| crystal | space group | functional | result | experiment |
|---|---|---|---|---|
| B1-MoN | Fm-3m | PBE+D2 | volume 10.1 Å³/atom | MoN (P63mc): volume 10.01 Å³/atom (diffraction) |
| V₂CN | P4/mmm, No. 123 | r2SCAN | density of states within about 0.2 eV of the Fermi level 0.643 states/eV per atom; mean Fermi velocity 4.674 10⁵ m/s | - |